ErOCl (P4/nmm) by r2SCAN (remark: doubtful: the cell isn't fully relaxed) -> volume 16.5 Å³/atom
Ba$_{2}$IrPtO$_{6}$ (P$\bar{3}$m1, #164) by PBEsol -> volume 14.9 Å³/atom
TiNbRh$_{6}$In$_{4}$ (Fmmm, #69) by PBEsol (remark: doubtful: it relaxed to a cell whose proportions differ from the given one's by over 8%) -> volume 15.9 Å³/atom
FeSi2 (Cmce), -1.5% biaxial strain in the (100) plane by HSE06 -> volume 11.8 Å³/atom; vs experiment: unstrained FeSi2 (Cmce): volume 12.54 Å³/atom (diffraction)
ordered Hg$_{0.2}$Zn$_{0.8}$S$_{0.6}$Se$_{0.4}$ (Imm2, #44) by PBEsol -> volume 21.6 Å³/atom
Ba$_{4}$SbTe$_{2}$I (F222, #22) by HSE06 -> volume 44.2 Å³/atom
HfCoCu$_{4}$ (F$\bar{4}$3m, #216) by HSE06 (remark: doubtful) -> volume 13.6 Å³/atom
ordered RuMoSi$_{1.5}$Ge$_{0.5}$ (P4mm, #99) by HSE06 -> volume 13.3 Å³/atom
Ti$_{2}$FePdSb$_{2}$ (I$\bar{4}$2d, #122), at 10 gigapascals by r2SCAN -> volume 17.1 Å³/atom
AlSb (Cmcm, #63) by r2SCAN (remark: doubtful: it relaxed to a cell whose proportions differ from the given one's by over 8%) -> volume 25.0 Å³/atom; vs experiment: AlSb (F-43m): volume 28.86 Å³/atom (diffraction)
KLaZr$_{2}$O$_{6}$ (C2/m, #12) by SevenNet-l3i5+D3(BJ) (machine-learned potential) -> volume 19.0 Å³/atom
NbAu$_{2}$ (P6/mmm, #191), under biaxial strain of +2% in the (0001) plane by rMS-RPBEl -> volume 17.5 Å³/atom; vs experiment: unstrained NbAu2 (P6/mmm): volume 16.69 Å³/atom (diffraction)
LaSc$_{6}$GaN$_{8}$ (C2/m, #12) by r2SCAN -> volume 12.2 Å³/atom
Zn$_{4}$AlGaO$_{7}$ (P6$_{3}$/mmc, #194), under biaxial strain of -1.5% in the (0001) plane by PBEsol -> volume 10.8 Å³/atom
33R-SiC (R3m), -2.4% biaxial strain in the (10-10) plane by PBEsol -> volume 9.9 Å³/atom; vs experiment: unstrained SiC (P3m1): volume 10.34 Å³/atom (diffraction)
AgAu$_{3}$O$_{4}$ (P$\bar{1}$, #2), 46% unlike-species pairs, P$\bar{1}$ ordering by SevenNet-0 (machine-learned potential) -> volume 16.8 Å³/atom
LaAg$_{6}$Si$_{2}$ (P4/mmm, #123) by PBEsol -> volume 18.0 Å³/atom
Zr$_{5}$Ni$_{2}$Au (P$\bar{4}$m2, #115) by EAM (force field) -> volume 19.6 Å³/atom
Ba2RhPdSn4 (Amm2), +3% biaxial strain in the (100) plane by PBEsol -> volume 27.1 Å³/atom
ordered GaP$_{0.5}$As$_{0.375}$Sb$_{0.125}$ (P3m1, #156), uniaxial [11$\bar{2}$0] strain of +2% by GFN1-xTB (tight binding) -> volume 24.0 Å³/atom
Ba$_{3}$MgTa$_{2}$S$_{9}$ (P$\bar{3}$m1, #164) by r2SCAN -> volume 23.7 Å³/atom
Mn$_{2}$SnPb$_{3}$ (Fmm2, #42) by PBEsol -> volume 21.6 Å³/atom
Sr$_{2}$ZrBiO$_{6}$ (P2$_{1}$/c, #14) by PBEsol -> volume 14.6 Å³/atom
IrPd$_{7}$ (Fm$\bar{3}$m, #225) by PBEsol -> volume 14.4 Å³/atom